Simulation summary

When Ag2 Se1 (P212121) is measured, the band gap is 0.15 eV. When Ag2 Se1 (β, orthorhombic, P212121) is measured, the band gap is 0.15 eV (bulk). When Ag2 Se1 [#62] is calculated with HSE06, the theoretical minimum direct band gap is 0.32 eV and the theoretical electronic band gap E<sub>g</sub> with SOC included is 0.18 eV. When the (110) face of Cu2 In1 Mg6 [#71] is calculated with LDA, the specific surface energy is 0.89 J m-2. When Al5 Nd1 Ni2 [#71] is calculated with r2SCAN, from the Fermi surface, the ⟨ω<sub>p</sub>⟩ is 4.97 eV. We ran r2SCAN on Al4 Cu15 Sn1 [#83] and found that its magnetization M is 0.00 μB/atom. We ran r2SCAN on a neutral zinc vacancy defect (Vac<sub>Zn</sub>) in Au5 Li1 Zn2 [#55] (in the zinc-rich limit) and found that its ΔE<sub>f</sub> is 0.88 eV. When Ba1 Nb2 O4 [#57] is calculated with HSE06, the atomic volume is 14.1 Å³ per atom. We ran r2SCAN+rVV10 on interstitial Zn in Hg3BeSe4 [I-42m] (remark: with one Hg atom pushed out of its site) and found that its ΔV<sub>rel</sub>(Zn_i) is 13.7 Å3. When the (100) surface of YInN2 [Pna21] is calculated with r2SCAN, the specific surface energy is 1.34 J m-2. We ran r2SCAN+rVV10 on Cd2ZnSe3 [Imm2] and found that its incompressibility is 58 GPa. When VNi6Al [Fm-3m] is calculated with r2SCAN+rVV10, the theoretical band gap E<sub>g</sub> is 0.00 eV. When Mg1 Pt1 Si1 [#62] (compare: mixture) is calculated with RPBE, the volume calculated with the RPBE functional is 16.71 Å³ per atom and the RPBE formation energy is -0.708 eV/atom. When Mg24 Ni7 O32 Zn1 [#221] is calculated with r2SCAN+U, the modulus of rigidity (G) is 129 GPa and the Young modulus is 311 GPa. When ZrTi4N6 [C2/m] is calculated with r2SCAN, the modulus of rigidity (G) is 160 GPa and the Young modulus is 392 GPa. We ran r2SCAN on ordered Hf<sub>0.5</sub>Ti<sub>0.5</sub>Ru [#123] and found that its frequency of the highest optical mode at q = 0 neglecting LO–TO splitting is 332 1/cm. When a neutral Cd vacancy in Cd4GeSe6 [Cc] is calculated with r2SCAN+rVV10, the M<sub>tot</sub>(with vacancy) − M<sub>tot</sub>(pristine) is 0.00 μB. When Cr1 Ni2 S4 [#74] is calculated with r2SCAN, the modulus of rigidity (G) is 42 GPa and the Young modulus is 107 GPa.